First-principles data

At the GGA-PBEsol level, alpha-PbO2-type SnO2 (100) (t_film = 4.7 Å) shows a calculated smallest direct gap of 1.410 eV. Measurements on SnO2 (Pbcn) find a band gap of 3.79 eV (film, (100) face, optical transmittance).

According to PBE+D3(BJ), CaKCO3F (11-20) in P-6m2 (t_film = 12.7 Å) has a calculated smallest direct gap of 4.355 eV.

According to PBE+D3(BJ), rock-salt KCl (001) in Fm-3m (t_film = 9.4 Å) has a calculated smallest direct gap of 5.016 eV. When bulk KCl (Fm-3m) is measured, the band gap is 8.4 eV (direct).

At the optB88-vdW level, LaSi2NbO8 in I-4m2 shows a calculated smallest direct gap of 2.398 eV.